Calculated properties

When CsCuZrS3 [Cmcm] is calculated with HSE, the computed bandgap is 1.5 eV. As measured, CsCuZrS3 (Cmcm) has a band gap of 1.42 eV (diffuse reflectance).
We ran HSE on tetragonal Eu4AsSe3 [I4/mmm] and found that its computed bandgap is 0.0 eV.
When tetragonal Y5BTe4 [I4] is calculated with HSE, the computed bandgap is 0.0 eV.
When monoclinic Hf8C2O [C2/m] is calculated with r²SCAN, the computed bandgap is 0.0 eV.
We ran HSE on rhombohedral Cs4Y3ScSe8 [R-3m] and found that its computed bandgap is 2.5 eV.
When MgZr2C [R-3m] is calculated with r²SCAN, the computed bandgap is 0.0 eV.
We ran r²SCAN on orthorhombic ZrCrAl [Amm2] and found that its computed bandgap is 0.0 eV.
When orthorhombic MnCmGe2O7 [Cmme] is calculated with HSE, the computed bandgap is 3.3 eV.
When hexagonal BePo [P6_3mc] is calculated with HSE, the computed bandgap is 2.4 eV.
We ran HSE on orthorhombic RbGe2SiP3 [Pmc2_1] and found that its computed bandgap is 1.5 eV.
We ran HSE on orthorhombic Rb3MoO4 [Pmn2_1] and found that its computed bandgap is 1.7 eV.
We ran r2SCAN+rVV10 on monoclinic KSnVTe4 [Pm] and found that its computed bandgap is 0.1 eV.
We ran HSE on monoclinic GdScCl6 [C2] and found that its computed bandgap is 5.2 eV.
When RbTl2SF [P21/m] is calculated with HSE, the computed bandgap is 1.9 eV.
When cubic Rb2SiBr6 [Fm-3m] is calculated with HSE, the computed bandgap is 2.5 eV.
We ran HSE on orthorhombic Ba2YBi2 [Ibam] and found that its computed bandgap is 0.0 eV.
We ran HSE on rhombohedral PdV4Te8 [R-3m] and found that its computed bandgap is 0.0 eV.
When monoclinic C6H6S6 [P2_1/c] is calculated with HSE, the computed bandgap is 3.3 eV.
When monoclinic Pr(HF)(BF4)2F [P2_1/m] is calculated with HSE (remark: 4f levels left out), the computed bandgap is 10.0 eV.
When ScSeI [Pmmn] is calculated with HSE, the computed bandgap is 2.3 eV.
When tetragonal Ba2PdPt3In4 [P-4m2] is calculated with r²SCAN, the computed bandgap is 0.0 eV.
We ran HSE on Ba3SeS2 [Immm] and found that its computed bandgap is 3.0 eV.
We ran HSE on orthorhombic Sr3P3O10Cl [Pnma] and found that its computed bandgap is 7.0 eV.
When tetragonal W4Mn [I4/m] is calculated with r²SCAN, the computed bandgap is 0.0 eV.